First-principles data

* K2GeF6 (P-3m1): r2SCAN+rVV10 (remark: without LO-TO splitting) ω_max(Γ) 617 cm-1 [observed: highest zone-centre phonon 630 cm⁻¹ (powder, Raman)]
* Na2SiO3 (Cmc21): HSE06 (remark: without LO-TO splitting) ω_max(Γ) 1027 cm-1
* hexagonal KGaSi (P63/mmc, hexagonal): r2SCAN+rVV10 (remark: without LO-TO splitting) ω_max(Γ) 383 cm-1
* cubic CaZrF6 (Fm-3m): r²SCAN (remark: without LO-TO splitting) ω_max(Γ) 629 cm-1 [observed: highest zone-centre phonon 637 cm⁻¹ (powder, 295 K, micro-Raman)]